Computed values

MnS [R-3m]; DFT (LDA) (remark: doubtful: it includes the strain energy of another functional's geometry); ΔHf -0.32 eV atom⁻¹ [experiment: MnS (cubic): formation enthalpy = -214.2 kJ/mol, or -1.11 eV/atom (298 K)]
HfSeTe, free-standing 2D crystal; DFT-PBE; WF 4.71 eV
GaScNAs [P3m1]; DFT (r2SCAN); me* 0.67 mₑ
ordered Sn0.375Si0.625 [Pmm2]; GFN1-xTB (tight binding); modulus of rigidity (Hill average) 27.03 GPa; Hill-averaged Young's modulus 72.37 GPa; νH 0.339; hardness (Vickers, empirical estimate) 4.082 GPa; longitudinal sound speed in the polycrystalline material 5.232 km/s; shear sound speed (polycrystalline) 2.585 km/s
CdSn2ZnO4 [Imm2], under an applied pressure of 1.5 GPa; MACE-MPA-0+D3(BJ) (machine-learned potential); volume per atom 16.0 Å³ per atom
PdPtNi2 [Cmmm]; MACE-MPA-0 (machine-learned potential); ΔHf -0.05 eV atom⁻¹
Ge4N4OS [Cm], ε_biax = -3% in the (001) plane, all other strains zero; MACE-MPA-0 (machine-learned potential); E_strain 18.03 meV per atom; average of the two in-plane principal stresses (tension taken as positive) -6.999 GPa
FeMn2CSi [P4/mmm]; PET-OMat-S (machine-learned potential); bulk modulus B0 219 GPa
LuNi2B2C [I4/mmm]; PW91; ΔHf -0.53 eV atom⁻¹
ScGaO3 [P63/mmc]; GLLB-SC; me* 0.42 mₑ
GaTe [R3m]; PBE+D3(BJ) (remark: doubtful: the gap is so narrow that the bands may be crossed or inverted); computed lowest direct bandgap 0.431 eV [experiment: GaTe (P63/mmc): smallest direct gap = 1.45 eV (film, optical transmission)]
Na2Si2O5 [P4/mmm], (100) biaxial strain, ε = +1%; DFT-PBE; volume per atom 9.9 Å³ per atom [experiment: unstrained Na2Si2O5 (P21/c): volume = 13.64 Å³/atom (diffraction)]
TaWCN [Pmm2], +2% biaxial strain in the (001) plane; MACE-MPA-0 (machine-learned potential); volume per atom 10.9 Å³ per atom
AlBAs2 [R3m], +3.6% strain along [1-100], no Poisson relaxation; DFT-PBE; average distance from each atom to its closest neighbor 2.211 angstrom; minimum distance from As to its nearest neighbors 2.096 angstrom; longest center-to-vertex distance in the As coordination polyhedron 2.500 angstrom
beta-Sn [I41/amd], ε_biax = +3% in the (001) plane, all other strains zero; CHGNet 0.3.0 (machine-learned potential); E_strain 11.79 meV per atom; average of the two in-plane principal stresses (tension taken as positive) 1.950 GPa
ordered W0.25Mo0.75Te2 [Pmm2]; rev-vdW-DF2 (remark: doubtful); me* 0.49 mₑ